formula	symmetry	case	theory	remark	result	lab value
Sr3AsP2	P-62m	-	HSE06	-	computed minimum vertical gap between the valence and conduction bands 1.75 eV	-
TaNi2Te2	Pnma, #62	-	r2SCAN+rVV10	-	shear modulus μ 28 GPa; Young modulus 72 GPa	-
Li3Ni4SbO8	C2/m, #12	-	HSE06	-	computed band-gap energy 3.4 eV	-
Ag2PbP2O7 (010) surface	P-1, #2	-	r2SCAN	perhaps lowered by a distortion	specific surface energy 0.4 J/m²	-
Cr7(PO4)6	P-1, #2	-	HSE06	-	largest atom-resolved magnetic moment 3.15 μB; spontaneous magnetization 0.00 T; energy of the lowest non-ferromagnetic order relative to the ferromagnetic state -16 meV per magnetic atom	-
GdV2O4	Pnma, #62	-	HSE06	-	magnetization M 0.0 μ_B/atom	-
GaRuO4	P2_1/c, #14	-	r2SCAN	-	formation energy per atom -1.5 eV atom⁻¹	-
Ge5Te6	R-3m, #166	-	r2SCAN+rVV10	-	formation energy per atom 0.0 eV atom⁻¹	-
Na2Mg3F8	R-3m	-	r2SCAN	-	mean atomic volume 12 Å3/atom	-
Rb2CaF4	I4/mmm, #139	-	r2SCAN+rVV10	-	shear modulus μ 20 GPa; Young modulus 52 GPa	-
CaNi2SiAs (103) surface	I4mm, #107	ISPIN = 1	r2SCAN	-	specific surface energy 1.0 J/m²	-
TbMg2 (21-30) surface	P6_3/mmc, #194	-	r2SCAN	-	electron work function 3.4 eV	-
NdBO3	P-1	-	HSE06	4f levels left out	computed band-gap energy 6.8 eV	-
Cs3SiF7 (210) surface	P4/mbm, #127	-	r2SCAN	-	specific surface energy 0.2 J/m²	-
cubic perovskite SrNbO3	Pm-3m	-	r2SCAN	-	mean atomic volume 13 Å3/atom	SrNbO3 (Pnma): volume = 13.07 Å³/atom (diffraction)
Y2MgZrO6	P2_1/c, #14	-	AFQMC on the volume (with the RPA's size correction)	-	B0 (AFQMC) 152.8 GPa; V0 (AFQMC) 12.16 Å3/atom; ΔV/V (AFQMC − DFT) -0.3 %	-